First-principles data

At the TM level, YCu4Ga in Cmmm shows a theoretical band gap of 0.00 eV.

At the HSE06 level, NaLi3B2F10 in C2/m (-0.5% biaxial strain in the (001) plane) (remark: doubtful: two programs disagree under PBEsol) shows a lattice parameter c of 5.604 angstrom.

At the r²SCAN level, InSbO<sub>3</sub> in R3m (external pressure of 1.5 GPa) (remark: without LO-TO splitting) shows a highest-frequency Γ mode without LO–TO splitting of 696 cm-1.

According to r²SCAN, Ru6GeSi2 in P-62m (on the lattice of Pd6GeSi2) has a DOS within ~0.2 eV of E<sub>F</sub> of 0.894 states/eV per atom, a spin polarization P close to the Fermi level of -27.28 % and a maximum site-projected spin moment of 0.880 Bohr magnetons.

According to BEEF-vdW, Pb<sub>4</sub>CdTe<sub>2</sub>Se<sub>3</sub> in Cm has a formation energy of -0.49 eV/atom.

According to PBEsol, MoV<sub>3</sub>C<sub>4</sub> in Pmm2 has a V/N of 11.5 A^3/atom.

According to PBEsol, LiNbS<sub>3</sub> in Amm2 has a V/N of 22.6 A^3/atom.

At the r²SCAN level, BeCd<sub>3</sub>S<sub>4</sub> in P-43m ((001) biaxial strain, ε = +1%) shows a V/N of 22.3 A^3/atom.

According to HISS, BaInGeH in P3m1 has a Debye temperature from elastic constants of 283.2 K.

According to r²SCAN, ZrGe in Fm-3m has a DOS within ~0.2 eV of E<sub>F</sub> of 0.217 states/eV per atom, a ⟨v<sub>F</sub>⟩ of 5.073 10⁵ m/s, a shear modulus (VRH average) of 54.31 GPa, a VRH-averaged elastic modulus E of 141.0 GPa, an elastic constant C<sub>11</sub> of 267.1 GPa and an elastic constant C<sub>12</sub> of 40.83 GPa.

At the WC level, InZnGa<sub>6</sub> in P4/mmm shows a DOS within ~0.2 eV of E<sub>F</sub> of 0.341 states/eV per atom.

At the r²SCAN+rVV10 level, copper trifluoride (CuF<sub>3</sub>) in C2/m shows a maximum site-projected spin moment of 1.205 Bohr magnetons.

At the PET-MAD-S 1.6 (machine-learned potential) level, RbK3Tl2I6 in C2, monoclinic shows a shear modulus (VRH average) of 6.14 GPa, a VRH-averaged elastic modulus E of 15.80 GPa, a maximum phonon frequency at Γ (simulation cell) of 117.4 cm-1, a mixing energy relative to K<sub>2</sub>TlI<sub>3</sub> and Rb<sub>2</sub>TlI<sub>3</sub> in the Immm structure of 1.293 meV atom⁻¹, a Poisson's ratio ν<sub>H</sub> in the Hill approximation of 0.288 and a polycrystalline longitudinal elastic wave velocity v<sub>l</sub> of 2.214 km s⁻¹.

According to PET-OMat-S (machine-learned potential), Ca<sub>4</sub>N<sub>2</sub>Se in Cmcm (remark: without LO-TO splitting) has a highest-frequency Γ mode without LO–TO splitting of 496 cm-1.

According to r²SCAN, CuAl in Pm-3m has a V/N of 12.9 A^3/atom. As measured, CuAl (C2/m) has a volume of 14.03 Å³/atom (diffraction).

According to PBEsol, AgAlSiTe<sub>4</sub> in I-4 has a direction-averaged hole mass m<sub>h</sub> (harmonic mean) of 0.251 m_e, a shear modulus (VRH average) of 19.28 GPa, a VRH-averaged elastic modulus E of 48.61 GPa, an elastic constant C<sub>11</sub> of 49.41 GPa and an elastic constant C<sub>12</sub> of 23.28 GPa.

At the r²SCAN level, Zr<sub>5</sub>Ga in P4/mmm (remark: without LO-TO splitting) shows a highest-frequency Γ mode without LO–TO splitting of 201 cm-1.

According to mBEEF, Ir<sub>2</sub>NiSi<sub>6</sub> in P-3m1 (in the Co<sub>2</sub>NiSi<sub>6</sub> lattice) has a DOS within ~0.2 eV of E<sub>F</sub> of 0.190 states/eV per atom.

At the WC level, Fe<sub>4</sub>Al<sub>3</sub>Ge in P4/mmm shows a DOS within ~0.2 eV of E<sub>F</sub> of 0.984 states/eV per atom, a spin polarization P close to the Fermi level of -51.00 % and a maximum site-projected spin moment of 0.645 Bohr magnetons.

According to MACE-MPA-0 (machine-learned potential), Ba<sub>2</sub>LaZrO<sub>6</sub> in C2/m (uniaxial [010] strain of -1.6%) has a lowest Γ-point phonon frequency excluding acoustic modes (imaginary reported as negative) of 48.04 cm-1.

At the HSE06 level, FrK<sub>4</sub>Br<sub>5</sub> in Immm shows a theoretical direct gap E<sub>g</sub>,dir of 5.230 eV.

According to rVV10, Cd<sub>4</sub>SnTe<sub>5</sub> in Immm has a DOS within ~0.2 eV of E<sub>F</sub> of 0.200 states/eV per atom.

According to PBEsol, NaAlS<sub>2</sub> in P-3m1 has a theoretical band gap of 2.62 eV.

According to sX-LDA, germanium ditelluride (GeTe<sub>2</sub>) in I4/mcm has a theoretical band gap of 0.00 eV. Experimentally, GeTe2 (amorphous) has an optical gap of 0.85 eV (film, as-deposited, 100 nm thick, Tauc plot).

According to PBEsol+D3, Rb3LuBrCl5 in P1 has a theoretical direct gap E<sub>g</sub>,dir of 4.737 eV.

According to PET-MAD-S 1.6+D3(BJ) (machine-learned potential), SrCd<sub>2</sub>P<sub>2</sub> in P-3m1 has a V/N of 23.5 A^3/atom.

According to vdW-DF-cx, Zr<sub>3</sub>S<sub>4</sub>Se<sub>2</sub> in Cm (remark: doubtful: it includes the strain energy of another functional's geometry) has a formation energy of -1.68 eV/atom.

At the HSE06 level, rhombohedral LaAlO3 in R-3c shows a formation energy of -3.44 eV/atom. When it is measured, the formation enthalpy is -1801.6 kJ/mol, or -3.7345 eV/atom (perovskite, 298 K).

According to PBEsol, Mg<sub>4</sub>SSe<sub>2</sub>Te in Pmm2 (remark: doubtful) has a direction-averaged hole mass m<sub>h</sub> (harmonic mean) of 0.671 m_e.

According to PET-OMat-S (machine-learned potential), AlIn<sub>3</sub>Se<sub>4</sub> in Pm-3m has a polycrystalline longitudinal elastic wave velocity v<sub>l</sub> of 3.870 km s⁻¹, a polycrystalline transverse sound velocity of 1.764 km s⁻¹ and a Debye temperature from elastic constants of 202.7 K.

At the r²SCAN level, CaPd<sub>2</sub>PSi in I4mm shows a DOS within ~0.2 eV of E<sub>F</sub> of 0.408 states/eV per atom, a direction-averaged Drude plasma frequency of 4.325 eV, a Drude plasma frequency for light polarized in the basal plane of 3.808 eV, a c-axis Drude plasma frequency of 5.209 eV, a direction-averaged ρλ of 15.31 10⁻¹⁶ Ω m² and a ρλ perpendicular to the c-axis of 18.29 10⁻¹⁶ Ω m².

At the vdW-DF3-opt1 level, LiScIrP in F-43m (remark: doubtful: the gap is so narrow that the bands may be crossed or inverted) shows a theoretical direct gap E<sub>g</sub>,dir of 0.325 eV.